Formula & Space group & Case & lab value & Functional & Theoretical lowest direct bandgap [eV] \\
\hline
trigonal MoSSe & P$\bar{3}$m1 & freestanding sheet, 4 layers & - & revPBE & 1.625 \\
monoclinic YGaAl$_2$N$_4$ & C2/m & - & - & DFT (PBEsol) & 1.952 \\
tetragonal InAl$_2$P$_3$(100) surface & I$\bar{4}$m2 & 5.9 Å film & - & HSE06@PBE & 1.359 \\
rhombohedral BiSbSTe$_2$ & R3m & - & - & PBE0@PBE & 1.264 \\
Sb4Se3Te3 & Cm & sheet, 2 layers & - & r2SCAN+rVV10 & 0.503 \\
rhombohedral GeSb$_2$Te$_4$ & R3m & - & - & vdW-DF-C09 & 0.241 \\
tetragonal InGa$_2$P$_3$(100) surface & I$\bar{4}$m2 & 3.9 Å film & - & HSE06@PBE & 2.350 \\
orthorhombic GeSc$_2$SeTe$_3$ & Imm2 & - & - & r2SCAN meta-GGA & 0.488 \\
rhombohedral NaBiS$_2$(11$\bar{2}$0) surface & R$\bar{3}$m & 12.0 Å film & NaBiS2 (alloy, Fm-3m): band gap 1.4 eV (nanostructure, optical absorption) & DFT (PBEsol) & 1.593 \\
tetragonal AlScGaN$_3$ & I4mm & - & - & HSE03 & 1.737 \\
orthorhombic Ag$_2$Se & Cmcm & - & Ag2Se (P212121): band gap 0.07 eV (approximate) & WC & 0.279 \\
CdCl2 & R-3m & sheet, 3 layers & bulk CdCl2 (R-3m): band gap 6.4 eV (single crystal, near-normal-incidence reflectance) & PBEsol+D3(BJ) & 3.515 \\
monoclinic WMoS$_2$Se$_2$ & Cm & freestanding sheet, 3 layers & WMoS2Se2 (alloy, P63/mmc): optical gap 1.74 eV (nanostructure, UV-Vis absorbance) & HSE06@PBE & 0.983 \\
orthorhombic HfO$_2$(001) surface & Pbca & 5.0 Å film & bulk HfO2 (monoclinic, P21/c): smallest direct gap 5.61 eV (powder, 300 K, diffuse reflectance) & HSE06@PBE & 4.985 \\
rhombohedral CeZrO$_2$S$_2$ & R3m & freestanding sheet, 1 layer & - & HSE06 hybrid DFT & 2.295 \\
trigonal LiCuClBr(11$\bar{2}$0) surface & P3m1 & 3.9 Å film & - & DFT (PBE) & 2.513 \\
tetragonal Na$_6$PbO$_5$(100) surface & I4mm & 11.7 Å film & - & PBEsol+D3(BJ) & 0.228 \\
tetragonal Bi$_2$O$_2$Se(101) surface & I4/mmm & 7.4 Å film & - & PBE+D3(BJ) & 1.776 \\
trigonal MoSeTe & P$\bar{3}$m1 & freestanding sheet, 5 layers & - & PBE+D3(BJ) & 1.294 \\
tetragonal CuScSe$_2$(110) surface & I$\bar{4}$2d & 6.0 Å film & - & DFT (PBEsol) & 1.188 \\
monoclinic P$_2$Se$_3$ & P2$_1$/c & - & - & HSE06 hybrid DFT & 2.388 \\
TiO$_2$(B) & C2/m & (001) surface plane, 18.8 Å film & bulk TiO2 (anatase, I41/amd): smallest direct gap 3.5 eV & DFT (PBE) & 2.748 \\
monoclinic In$_3$AlGa$_2$P$_3$As$_3$ & Cm & - & - & PBEsol+D3 & 0.222 \\
hexagonal In$_2$SeS & P6$_3$mc & freestanding sheet, 2 layers & - & HSE06@PBE & 1.917 \\
α-cristobalite SiO$_2$(100) surface & P4$_1$2$_1$2 & 12.7 Å film & bulk SiO2 (P42/mnm): optical gap 8.75 eV (single crystal, 290 K, optical absorption threshold) & r2SCAN meta-GGA & 2.915 \\
cubic GaN(110) surface & - & 8.0 Å film & bulk GaN (zincblende, F-43m): band gap 3.3 eV (0 K) & PBE0@PBE & 3.524 \\
monoclinic SnSi$_3$(110) surface & C2/m & 11.6 Å film, hydrogen-capped & - & PBE0@PBE & 3.066 \\
α-PbO2-type SnO$_2$(001) surface & Pbcn & 7.9 Å film & SnO2 (Pbcn): band gap 3.74 eV (film, optical transmission) & HSE06@PBE & 1.925 \\
monoclinic PtPdSe$_2$S$_2$(001) surface & P2$_1$/c & 8.4 Å film & - & HSE06@PBE & 0.801 \\
orthorhombic Sn$_2$SSe & Pmc2$_1$ & freestanding sheet, 3 layers & - & HSE06@PBE & 1.403 \\
HfSiO4 & Cmmm & (010) surface, 16.4 Å film & - & HSE06@PBE & 3.409 \\
antifluorite Li$_2$S(110) surface & Fm$\bar{3}$m & 4.0 Å film & - & HSE06@PBE & 4.377 \\